ferroelectric LN [R3c]; DFT-HSE06; calculated least direct gap 5.12 eV [expt.: smallest direct gap 3.9 eV (single crystal, 298 K, direct transition)]
Li4MnW3O12 [P1]; r2SCAN+U; calculated least direct gap 1.13 eV; calculated band gap with spin-orbit coupling 0.79 eV
SbTe2Se6 [P-1]; r2SCAN+rVV10; calculated least direct gap 1.22 eV
Ca2Pt3O8 [R-3m]; DFT-HSE06; calculated least direct gap 3.08 eV
AlTa2O6 [P42/mnm]; DFT-PBEsol; calculated least direct gap 0.23 eV
CaCu2SiSe2S2 [C2]; DFT-HSE06; calculated least direct gap 2.92 eV; calculated band gap with spin-orbit coupling 2.72 eV
wurtzite zinc telluride; DFT-HSE06; calculated least direct gap 2.26 eV; calculated band gap with spin-orbit coupling 1.95 eV [expt.: ZnTe (P63mc): band gap 2.3 eV (nanostructure, micro-photoluminescence of single nanowires at room temperature)]
foordite tin niobate; DFT-HSE06; calculated least direct gap 2.77 eV; density 5.69 g/cm³; energy above competing phases -7 meV/atom
Ba3Mo2O9 [R-3c]; DFT-HSE06; calculated least direct gap 4.27 eV; calculated band gap with spin-orbit coupling 4.21 eV
K3BrCl2 [P-3m1]; DFT-HSE06; calculated least direct gap 5.80 eV; calculated band gap with spin-orbit coupling 5.63 eV
barium magnesium tetrafluoride [Cmc2_1]; DFT-HSE06; calculated least direct gap 9.33 eV [expt.: optical gap 9.5 eV (absorption onset from transmission and excitation spectra)]
MgCdGe2P4 [I-4]; DFT-HSE06; calculated least direct gap 2.18 eV; calculated band gap with spin-orbit coupling 2.17 eV
C4H2O3 [P212121]; DFT-HSE06; calculated least direct gap 4.40 eV
Ca2HfO4 [Pbam]; DFT-HSE06; calculated least direct gap 5.48 eV; density 5.82 g/cm³; energy above competing phases 0 meV/atom
LiErTe2 [P-421m]; DFT-HSE06 (remark: 4f levels left out); calculated least direct gap 1.60 eV
BiWSbO6 [C2]; HSEsol; calculated least direct gap 3.12 eV; calculated band gap with spin-orbit coupling 2.69 eV; density 8.27 g/cm³
CuCdGaS3 [Cm]; DFT-HSE06; calculated least direct gap 1.46 eV; calculated band gap with spin-orbit coupling 1.46 eV
Cu2CdSnSe2S2 [C2]; DFT-HSE06; calculated least direct gap 0.85 eV; calculated band gap with spin-orbit coupling 0.83 eV
Rb5NdO4 [Pmmn]; DFT-HSE06 (remark: 4f levels left out); calculated least direct gap 2.92 eV
BiInO4 [Cmmm]; DFT-HSE06; calculated least direct gap 0.73 eV; calculated band gap with spin-orbit coupling 0.78 eV
In4Sb2Se9 [P2_1/m]; HSE06+D3; calculated least direct gap 1.74 eV; calculated band gap with spin-orbit coupling 1.57 eV; density 6.11 g/cm³; energy above competing phases 0 meV/atom
M-yttrium orthotantalate; DFT-HSE06; calculated least direct gap 5.91 eV [expt.: band gap 5.0 eV (transmittance)]
Ba2SrWO6 [C2/m]; DFT-HSE06; calculated least direct gap 4.50 eV; density 6.76 g/cm³; energy above competing phases -37 meV/atom
K2BaTa2O7 [I4/mmm]; DFT-HSE06; calculated least direct gap 3.93 eV; calculated band gap with spin-orbit coupling 3.57 eV